Calculated properties

At the PBE level, a (11-20) film of WC (thickness: approx. 9 Å) shows a calculated band gap of 0.0 eV. According to LDA, a (110)-oriented surface of RuCuAl2 (P4/mmm) (d_slab = 10.7 Å) has a mean distance to the nearest neighbour of 2.519 Å, a distance between the film's outermost nuclei of 8.635 Å and a shortest distance between two atoms of 2.476 Å. According to PET-OMat-S+D3(BJ) (machine-learned potential), a neutral Se vacancy (V_Se) in ordered GaSe0.25S0.75 (P3m1) (-2.4% biaxial (0001) strain, 32-atom supercell, elemental reference states) has a formation energy of 2.0 eV. According to LDA, a neutral Mo vacancy (V_Mo) (site 2 of 2) in ordered MoTaS3.5Se0.5 (P3m1) (36-atom supercell) has a density of states within about 0.4 eV of the Fermi level of 0.408 states/eV per atom. At the PBE level, a neutral Si vacancy (next to 1 C) in Si7C (P-43m) (32-atom cell) shows a density of states within about 0.4 eV of the Fermi level of 0.219 states/eV per atom. According to PET-OMAD-S (machine-learned potential), ordered YSc0.5In0.5Al4N6 (Cm) has a formation energy of -1.4 eV/atom. At the PET-OMat-S+D3(BJ) (machine-learned potential) level, a neutral C vacancy (V_C) (site 1 of 3) in moissanite-6H (SiC) (supercell of 48 atoms, under silicon-rich conditions) shows a formation energy of 3.1 eV. Measurements on AlSb (F-43m) find a = 6.14 Å (cubic) and a density of 4.29 g/cm³ (zincblende, 300 K). According to PBE, AlSb has a lattice constant a of 6.218 Å, a density of 4.109 g/cm³, a mean distance to the nearest neighbour of 2.693 Å and a shortest distance between two atoms of 2.693 Å. At the PBE level, the (010) surface of SrTaNO2 (Pmc21) (5.7 Å film) shows an electron affinity of 0.8 eV. According to PW91, SnC (Pnnm) has a density of states within about 0.2 eV of the Fermi level of 0.071 states/eV per atom. According to PBE+D3(BJ), TlGa3Ge4Te4 (Cm) has a volume of 29 Å³/atom. In the lab, GaTe0.5Se0.5 (alloy, monoclinic, C2/m) shows a band gap of 1.8 eV (nanostructure, photoluminescence). At the PBE0@PBE level, a sheet of Ga2TeSe (R3m) (3 layers) shows a calculated band gap of 1.7 eV. At the PBE level, RuNiSi2 (Pmn2_1) shows a lowest optical phonon at the zone centre (negative if imaginary) of 119.2 cm⁻¹. According to PBE, Nb2WCN2 (Amm2) has a density of states within about 0.2 eV of the Fermi level of 0.176 states/eV per atom. At the PBEsol level, Ga substituting for Ir in IrO2 (P42/mnm) (under +0.75% of biaxial strain in the (001) plane, 12.5% Ga) (remark: doubtful: the average over energy may be far from the value at the Fermi level itself, and can even change the other way) shows a density of states within about 0.4 eV of the Fermi level of 0.456 states/eV per atom. At the PBEsol level, Hf2ZrCN2 (Imm2) shows a lattice constant a of 3.220 Å, a lattice constant b of 4.548 Å, a lattice constant c of 9.667 Å, a density of 11.45 g/cm³, a mean distance to the nearest neighbour of 2.253 Å and a shortest distance between two atoms of 2.243 Å.